Computed values

tetragonal NaAgPo (P4/nmm)
functional: rSCAN
E_f: -0.5 eV per atom

CuPtCd4 (P4/mmm)
functional: r2SCAN meta-GGA
electronic density of states near the Fermi level (within about 0.4 eV): 0.379 states/eV per atom
highest zone-center phonon frequency of the computed cell: 163.9 cm⁻¹

TaWGe (P4/nmm)
functional: PET-OMAD-S (machine-learned potential)
E_f: -0.1 eV per atom

monoclinic YFeOSe₂ (C2/m)
functional: HSE06 hybrid DFT
remark: doubtful: the cell isn't fully relaxed
mean atomic volume: 17 Å³ per atom

cubic Nb₆SnBi (Pm3̄)
functional: DFT (PBEsol)
D_calc: 9.951 g/cm3
average nearest-neighbor distance: 2.700 angstrom
lattice parameter a: 5.286 angstrom
mean distance between the tin site and the 12 closest atoms: 2.949 angstrom

rhombohedral ZnPbF₆ (R3̄)
functional: DFT (PBEsol)
E_f: -2.1 eV per atom

monoclinic Rb₂LaBiS₄ (P2/m)
functional: CAM-B3LYP
Debye temperature from elastic constants: 247.9 K

hexagonal Mn₂Ge (P6₃/mmc), (0001) plane strained biaxially by -1%
functional: DFT-LDA
electronic density of states near the Fermi level (within about 0.2 eV): 1.052 states/eV per atom
spin polarization ratio near the Fermi energy: -26.00 %
maximum local spin moment: 2.526 μ_B

monoclinic ordered Zr₀.₅Ti₀.₅Si (P2₁/m)
functional: r2SCAN+SOC
mean atomic volume: 16 Å³ per atom

tetragonal Fr₂NaGaCl₅F (I4mm), strained +1.8% in shear between [110] and [001]
functional: HSE06 hybrid DFT
computed Eg (direct): 4.458 eV

orthorhombic TiMoSi (Ima2)
functional: HSE06 hybrid DFT
computed VBM–CBM gap: 0.0 eV

tetragonal Ga₃AsSb₂ (I4̄m2)
functional: PET-OMat-S (machine-learned potential)
mean κ_lat (T = 300 K): 15.43 W m⁻¹ K⁻¹
κph(300 K) perpendicular to the c axis: 16.75 W m⁻¹ K⁻¹
κL along the c axis at 300 K: 12.79 W m⁻¹ K⁻¹
mean κ_lat of the monoisotopic crystal at T = 300 K: 15.67 W m⁻¹ K⁻¹

monoclinic Ni₆Au₃Zn₂Cu (C2/m)
functional: vdW-DF-cx
net spin moment: 0.1 Bohr magnetons per atom

tetragonal LaNaOTe (P4/nmm)
functional: BLYP
CBM effective mass: 1.17 m₀

chalcopyrite-type ZnGeP₂
functional: GAM
E_f: -0.1 eV per atom
expt.: formation enthalpy = -96.7 kJ/mol

calcite CaCO₃, +2.25% (101̄0) biaxial strain, out-of-plane dimension fixed
functional: evGW0@r2SCAN
computed Eg (direct): 8.525 eV

Li2PbGeTe3Se (Cm)
functional: DFT (PBEsol)
CBM effective mass: 0.46 m₀

rhombohedral InBNP (R3m), under 10 GPa
functional: HSE06 hybrid DFT
mean atomic volume: 13 Å³ per atom

rhombohedral YCuZnAl (R3m)
functional: DFT (PBEsol)
E_f: -0.3 eV per atom

monoclinic SrSnSe₂ (Cm)
functional: GLLB-SC
mh* (harmonic average over directions): 0.156 m₀

D019 WIr₃
functional: vdW-DF3-opt2
mean atomic volume: 15 Å³ per atom
expt.: volume = 14.35 Å³/atom (diffraction)

rhombohedral ZnAl (R3̄m)
functional: DFT-LDA
electronic density of states near the Fermi level (within about 0.2 eV): 0.328 states/eV per atom

trigonal MgAu₂ZnAl (P3m1)
functional: r2SCAN meta-GGA
E_f: -0.4 eV per atom

monoclinic Mg₂ScAl₃O₈ (Cm)
functional: DFT (PBEsol)
computed Eg (direct): 3.409 eV

cubic MgTiIr₂ (Fm3̄m)
functional: PET-OMAD-S (machine-learned potential)
vL (polycrystal): 5.116 km/s
transverse wave speed cT in a polycrystalline solid: 2.841 km/s
Debye temperature from elastic constants: 387.4 K

trigonal ordered In₀.₂₅Al₀.₇₅Sb (P3m1)
functional: PET-OMat-S (machine-learned potential)
mean atomic volume: 32 Å³ per atom

monoclinic ZrMoSe₄ (C2/m)
functional: r2SCAN+SOC
electronic density of states near the Fermi level (within about 0.2 eV): 0.296 states/eV per atom
maximum local spin moment: 1.835 μ_B
maximum on-site orbital magnetic moment (absolute value): 0.040 μ_B

HgO2 (Pa-3), at 5 GPa
functional: r2SCAN meta-GGA
lattice parameter a: 5.408 angstrom
D_calc: 9.767 g/cm3
average nearest-neighbor distance: 1.759 angstrom
minimum first-shell coordination distance d_min of O: 1.460 angstrom
longest center-to-vertex distance in the O coordination polyhedron: 1.460 angstrom
relative volume change: -4.303 %

cubic ZrNH (F4̄3m)
functional: DFT (PBEsol)
E_f: -1.2 eV per atom

tetragonal Ca₃Cd₂Al (P4/mmm)
functional: r2SCAN meta-GGA
lattice parameter a: 3.784 angstrom
lattice parameter c: 11.35 angstrom
D_calc: 3.803 g/cm3
average nearest-neighbor distance: 3.266 angstrom
average distance d_avg from Cd to the 14 nearest atoms: 3.507 angstrom

tetragonal AgCd₂AlSe₄ (I4̄2m)
functional: DFT (PBEsol)
remark: doubtful
mean high-frequency relative permittivity: 7.707
direction-averaged n(0): 2.776

tetragonal Li₂InGaSe₄ (I4̄), under 6 GPa
functional: HSE06 hybrid DFT
mean atomic volume: 22 Å³ per atom